[DFT-r2SCAN] Au2 Fe1 Ti2 [I4/mmm]: maximum local moment m_max = 2.24 μB, μ_0M_s = 0.09 T, absolute spin polarisation at the Fermi level = 13 %, energy by which FM order is favored over the best competing order = 9 meV per magnetic atom
[r²SCAN+rVV10] Cs1 Fe2 Se3 [Cmcm]: maximum local moment m_max = 3.19 μB, μ_0M_s = 0.00 T, energy by which FM order is favored over the best competing order = -459 meV per magnetic atom [measured: ordered moment 1.77 μB (for Fe, 3 K, neutron powder diffraction)]
[r²SCAN+U] Au1 Cr1 F6 Tl2 [Fm-3m]: maximum local moment m_max = 2.42 μB, μ_0M_s = 0.00 T, energy by which FM order is favored over the best competing order = -1 meV per magnetic atom
[r²SCAN+U] Cl6 Cr1 Cs2 V1 [P42/mcm]: maximum local moment m_max = 3.51 μB, μ_0M_s = 0.04 T, energy by which FM order is favored over the best competing order = -4 meV per magnetic atom
[DFT-r2SCAN] Ba3 Mn4 Ni2 P6 [P-3m1]: maximum local moment m_max = 3.79 μB, μ_0M_s = 0.00 T, absolute spin polarisation at the Fermi level = 0.0 %, energy by which FM order is favored over the best competing order = -367 meV per magnetic atom
[DFT-r2SCAN] Fe3 Mn1 O8 [C2/m]: maximum local moment m_max = 3.71 μB, μ_0M_s = 0.00 T, absolute spin polarisation at the Fermi level = 0.0 %, energy by which FM order is favored over the best competing order = -75 meV per magnetic atom
[DFT-r2SCAN] FePt2Ag [P4/mmm]: maximum local moment m_max = 3.58 μB, μ_0M_s = 0.00 T, absolute spin polarisation at the Fermi level = 0.0 %, energy by which FM order is favored over the best competing order = -97 meV per magnetic atom
[DFT-r2SCAN] KRhF7 [C2/m]: maximum local moment m_max = 1.05 μB, μ_0M_s = 0.26 T, energy by which FM order is favored over the best competing order = 0.0 meV per magnetic atom
[DFT-r2SCAN] Cu3Co3O8 [Imm2]: maximum local moment m_max = 2.44 μB, μ_0M_s = 0.00 T, absolute spin polarisation at the Fermi level = 0.0 %, energy by which FM order is favored over the best competing order = -59 meV per magnetic atom
[DFT-PBE] Gd3 Mg1 [I4/mmm]: maximum local moment m_max = 7.38 μB, μ_0M_s = 0.00 T, absolute spin polarisation at the Fermi level = 0.0 %, energy by which FM order is favored over the best competing order = -6 meV per magnetic atom
[DFT-r2SCAN] K3 O6 Os1 [P21] (remark: the magnetic order is undecided): maximum local moment m_max = 0.71 μB, μ_0M_s = 0.07 T, energy by which FM order is favored over the best competing order = 0.0 meV per magnetic atom
[r²SCAN+rVV10] As1 Cl3 Eu3 [Pm-3m]: maximum local moment m_max = 6.83 μB, μ_0M_s = 1.19 T, absolute spin polarisation at the Fermi level = 100 %, energy by which FM order is favored over the best competing order = 22 meV per magnetic atom
[DFT-r2SCAN] As2 Cs2 Fe1 Na1 [Ibam]: maximum local moment m_max = 3.37 μB, μ_0M_s = 0.00 T, energy by which FM order is favored over the best competing order = -404 meV per magnetic atom
[r²SCAN+rVV10] CsMnFeS3 [C2221]: maximum local moment m_max = 4.14 μB, μ_0M_s = 0.00 T, energy by which FM order is favored over the best competing order = -305 meV per magnetic atom
[DFT-r2SCAN] FeAl [P6/mmm]: maximum local moment m_max = 2.25 μB, μ_0M_s = 0.00 T, absolute spin polarisation at the Fermi level = 0.0 %, energy by which FM order is favored over the best competing order = -43 meV per magnetic atom [measured: FeAl (Pm-3m): ordered moment 0 μB (for Fe)]
[DFT-r2SCAN] Co1 Mn2 Sn2 [Ibam]: maximum local moment m_max = 3.81 μB, μ_0M_s = 0.00 T, absolute spin polarisation at the Fermi level = 0.0 %, energy by which FM order is favored over the best competing order = -61.9 meV per magnetic atom